DFT results

yttrium niobate(100) surface [P2<sub>1</sub>], film thickness 5.2 Å / PBE / calculated smallest direct gap: 2.914 eV; vs experiment: bulk YNbO4 (C2/c): optical gap = 4.4 eV (luminescence excitation spectrum)
Bi<sub>2</sub>Te<sub>4</sub>Zn [R-3m], free-standing 2D crystal, layer count 1 / HSE06 / calculated smallest direct gap: 1.602 eV
ClMg<sub>2</sub>P(11-20) surface [P-6m2], film thickness 6.7 Å / PBE0@PBE / calculated smallest direct gap: 3.283 eV
BN [P-6m2], sheet, 4 layers / LDA / calculated smallest direct gap: 4.319 eV; vs experiment: BN (hexagonal layered, P63/mmc): smallest direct gap = 6.36 eV (film, 300 K, photocurrent excitation spectroscopy)
wurtzite indium antimonide(10-10) surface, film thickness 8.0 Å / PW91 / calculated smallest direct gap: 0.825 eV; vs experiment: bulk InSb (sphalerite, F-43m): band gap = 0.17 eV (300 K, direct)
BiSbTe<sub>3</sub> [R3m], free-standing 2D crystal, 2 layers thick / HSE06@PBE / calculated smallest direct gap: 0.724 eV
GeS<sub>6</sub>SrTe(11-20) surface [P312], film thickness 6.3 Å / HSEsol (remark: doubtful: the cells may differ in a second way, such as a distortion that only some of them made, so their differences needn't come from the stated change) / calculated smallest direct gap: 2.678 eV
Zn5S2Se2Te [I-4m2] / HSE06 / calculated smallest direct gap: 2.049 eV
GeSSe [P3m1], free-standing 2D crystal, layer count 1 / PBEsol+D3 (remark: doubtful: the gap is so narrow that the bands may be crossed or inverted) / calculated smallest direct gap: 0.736 eV
NaH [Fm-3m], (001) surface, 16.8 Å film / rSCAN / calculated smallest direct gap: 4.259 eV
AgAsBiI [R3m] / HSE06+D3(BJ) / calculated smallest direct gap: 1.069 eV
HfSSe [C2/m] / PBEsol / calculated smallest direct gap: 0.519 eV
MoS<sub>2</sub>Se<sub>2</sub>W [Pm] / HSE06@PBE / calculated smallest direct gap: 1.728 eV; vs experiment: MoS2Se2W (alloy, P63/mmc): optical gap = 1.74 eV (nanostructure, UV-Vis absorbance)
MoS<sub>3</sub>Se<sub>3</sub>W<sub>2</sub> [Cm], free-standing 2D crystal, 2 layers thick / PBE+D3(BJ) / calculated smallest direct gap: 1.555 eV
AlInO<sub>3</sub>(010) surface [Cc], film thickness 9.1 Å / PBEsol / calculated smallest direct gap: 2.092 eV
Ge<sub>2</sub>HSi<sub>2</sub>, free-standing 2D crystal, Br-terminated in place of the outermost H / HSE06@PBE / calculated smallest direct gap: 1.300 eV
In2GaAlN4 [R3m, rhombohedral], (11-20)-oriented surface, film thickness 6.7 Å / SCAN / calculated smallest direct gap: 1.187 eV
Bi3SbTe6 [Cm], sheet, 1 layer / PBE+D3 / calculated smallest direct gap: 1.167 eV
tantalum pentoxide(010) surface [Cmmm], film thickness 6.6 Å / PBE / calculated smallest direct gap: 2.917 eV; vs experiment: bulk Ta2O5 (Amm2): band gap = 4.0 eV (powder, diffuse reflectance)
HfS<sub>4</sub>Zr [P2/m], free-standing 2D crystal, 3 layers thick / r²SCAN+D3(BJ)-ATM / calculated smallest direct gap: 1.464 eV
CaHBr [P4/nmm], sheet, 2 layers / LDA / calculated smallest direct gap: 3.905 eV
4H-silicon carbide(10-10) surface, H-terminated 8.0 Å slab / HSE06@PBE / calculated smallest direct gap: 3.766 eV; vs experiment: bulk SiC (cubic, F-43m): smallest direct gap = 6.0 eV (300 K)
PbCdSeTe [R3m], (11-20) surface, 6.4 Å film / HSEsol / calculated smallest direct gap: 2.436 eV
LaYO3 [C2/m], (001) surface, 5.7 Å film / HSE06 / calculated smallest direct gap: 4.659 eV
AsClTi [P3m1] / HSEsol / calculated smallest direct gap: 1.576 eV
potassium nitrate phase IV / r²SCAN+rVV10 / calculated smallest direct gap: 3.358 eV
beta-silicon nitride / LDA / calculated smallest direct gap: 4.402 eV; vs experiment: Si3N4 (c (cubic), Fd-3m): band gap = 4.8 eV
CdHgSeTe [R3m] / HSE06+D3(BJ) / calculated smallest direct gap: 0.169 eV
PbSSnTe(11-20) surface [R3m], film thickness 6.5 Å / HSE06 / calculated smallest direct gap: 0.852 eV
sodium hydrosulfide(001) surface [P2<sub>1</sub>/m], film thickness 11.6 Å / HSE06 / calculated smallest direct gap: 4.350 eV
MgO<sub>4</sub>Zn<sub>3</sub>(010) surface [Cm], film thickness 8.1 Å / vdW-DF-cx / calculated smallest direct gap: 1.883 eV; vs experiment: MgO4Zn3 (alloy, P63mc): band gap = 3.83 eV (film, optical absorption)
periclase (magnesium oxide), (001) surface, film thickness 10.4 Å / r2SCAN / calculated smallest direct gap: 4.294 eV; vs experiment: bulk MgO (Fm-3m): band gap = 7.8 eV (direct)